antifluorite Mg2Ge in Fm-3m was studied in PBEsol, where its volume per atom equals 21.5 Å³/atom.
Tl-2201 (Tl2201) in I4/mmm (+3% biaxial strain in the (100) plane) was studied in PET-OMAD-S (machine-learned potential), where its volume per atom equals 16.2 Å³/atom. When unstrained Tl2Ba2CuO6 (Cmce) is measured, the volume is 15.87 Å³/atom (diffraction).
Within HSE03, 2H-tungsten diselenide in P63/mmc (-4.5% biaxial strain in the (0001) plane) is found to have a calculated bandgap of 1.10 eV. When unstrained WSe2 (P63/mmc) is measured, the band gap is 1.16 eV (single crystal, indirect, photocurrent spectroscopy).
rutile (titania) (at 12 GPa) was studied in TASK, where its direction-averaged hole mass m_h (harmonic mean) equals 2.668 m_e. Experiment gives TiO2 (anatase, I41/amd) at ambient pressure a hole mass of 0.8 m_e.
MoReS6 in P4/m was studied in MACE-MPA-0 (machine-learned potential), where its volume per atom equals 21.0 Å³/atom.
BiMn2SrO6 in I4mm (spins alternating (101) planes) was studied in PBEsol, where its crystal density equals 7.365 g/cm3 and its mean nearest-neighbor separation equals 2.005 Å.
Within PBEsol, B2 FeCo is found to have a Θ_D (elastic) of 504.1 K.
Mo2Zr3N5 in R-3m was studied in WC, where its electronic DOS in a window of about ±0.2 eV centered on the Fermi energy equals 0.493 states/eV per atom.
Within PBE, ordered Nb0.5Ta0.5W in P4mm is found to have an electronic DOS in a window of about ±0.2 eV centered on the Fermi energy of 0.596 states/eV per atom and an average Fermi velocity of 7.222 10⁵ m/s.
Within PBE, ZnGeN2 (zinc germanium nitride) in P21/c (+2% uniaxial strain along [100], other dimensions held) is found to have a direction-averaged hole mass m_h (harmonic mean) of 0.542 m_e, an elastic strain energy of 3.212 meV/atom and a uniaxial tensile stress (negative in compression) of 4.313 GPa.
Within PBE+D3(BJ), Cu2PI in P3m1 (remark: doubtful) is found to have a length of lattice vector c of 6.961 Å.
ordered Sn0.25Si0.75O2 in P3m1 was studied in LDA, where its calculated bandgap equals 3.17 eV.